Calculated properties

[HSE06@PBE] PbO, sheet, +2% biaxial strain in its plane: calculated minimum vertical band gap = 3.357 eV
[GW (G0W0 from PBE)] ZnO: calculated minimum vertical band gap = 2.081 eV [measured: band gap = 3.37 eV (wurtzite)]
[HSE06@PBE] trigonal GaAlN2 (P3m1, trigonal), biaxial ε_∥ = -0.8%, (0001) plane: calculated minimum vertical band gap = 4.045 eV
[RPBE] tetragonal CaHfO2S (P4/mmm, tetragonal): calculated minimum vertical band gap = 2.733 eV
[PBE+D3] monoclinic AuGaBr4 (C2/m, monoclinic), external pressure of 3 GPa: calculated minimum vertical band gap = 1.539 eV
[PBE+U+D3(BJ)] rhombohedral AgAu3O2 (R-3m, rhombohedral): calculated minimum vertical band gap = 1.098 eV
[HSE06+D3(BJ)] wurtzite GaP: calculated minimum vertical band gap = 2.240 eV [measured: GaP (P63mc): band gap = 2.19 eV (nanostructure, film, 10 K, photoluminescence excitation)]
[GW (G0W0 from PBE)] 4H-SiC (P63mc), at 8 GPa: calculated minimum vertical band gap = 4.361 eV [measured: SiC (cubic, F-43m) at ambient pressure: smallest direct gap = 6.0 eV (300 K)]
[HSE06@PBE] α-LiSiNO, -3.6% [010] uniaxial strain: calculated minimum vertical band gap = 7.128 eV
[PBE0@PBE] rhombohedral BiSbSTe2 (R3m, rhombohedral), biaxial ε_∥ = +2%, (0001) plane: calculated minimum vertical band gap = 1.142 eV
[GW (G0W0 from PBE)] tetragonal TaO2F (P4/mmm, tetragonal): calculated minimum vertical band gap = 4.074 eV [measured: TaO2F (Pm-3m): optical gap = 4.1 eV (powder, diffuse reflectance)]
[PBE0] trigonal CdHgSTe (P3m1, trigonal) (remark: doubtful: the run may have ended in a false, metastable or unconverged electronic or spin state): calculated minimum vertical band gap = 0.674 eV
[HSE06] CuAu-ordered Ga2SbAs (P-4m2): calculated minimum vertical band gap = 0.675 eV [measured: GaAs0.5Sb0.5 (alloy, F-43m): band gap = 0.81 eV]
[PBEsol] orthorhombic La2Ti2O7 (Cmc2_1, orthorhombic), -3.6% [010] uniaxial strain: calculated minimum vertical band gap = 2.834 eV [measured: unstrained La2Ti2O7 (P21): optical gap = 4.0 eV]
[HSE06@PBE] InTe, 2D sheet, uniaxial strain ε_yy = +1%, y in-plane and ⊥ shortest lattice vector: calculated minimum vertical band gap = 1.891 eV
[PBEsol] trigonal Sr3SiS (P3m1, trigonal), external pressure of 4 GPa: calculated minimum vertical band gap = 0.430 eV
[PBEsol] orthorhombic MgCdF4 (Cmmm, orthorhombic), biaxially strained by +3% in the (010) plane, cell otherwise fixed: calculated minimum vertical band gap = 4.095 eV
[SCAN] tetragonal HfZr2O6 (I4/mmm, tetragonal): calculated minimum vertical band gap = 4.227 eV
[HSE06@PBE] wurtzite BeSe, biaxial ε_∥ = -1.5%, (0001) plane: calculated minimum vertical band gap = 5.228 eV [measured: unstrained BeSe (zincblende, F-43m): smallest direct gap = 5.5 eV (direct gap at zone centre)]
[PBE0@PBE] β-Si3N4 (P63/m), +3% uniaxial strain along [11-20], other dimensions held: calculated minimum vertical band gap = 6.610 eV [measured: unstrained Si3N4 (γ, spinel, Fd-3m): band gap = 5.05 eV (direct)]
[r²SCAN] WMoO6 (P21), +3% uniaxial strain along [010], other dimensions held: calculated minimum vertical band gap = 1.633 eV
[HSE06@PBE] cubic BaZrO3 (Pm-3m), -2.25% biaxial strain in the (001) plane, other dimensions held: calculated minimum vertical band gap = 5.262 eV [measured: unstrained BaZrO3 (cubic perovskite, Pm-3m): smallest direct gap = 4.89 eV (UV-visible transmittance)]
[HSEsol] tetragonal In3GaTe4 (I422, tetragonal), biaxial ε_∥ = -3%, (110) plane: calculated minimum vertical band gap = 0.308 eV
[r2SCAN+SOC] tetragonal SnO2 (P4_2/nmc, tetragonal): calculated minimum vertical band gap = 1.838 eV [measured: SnO2 (P42/mnm): band gap = 3.6 eV (300 K, optical)]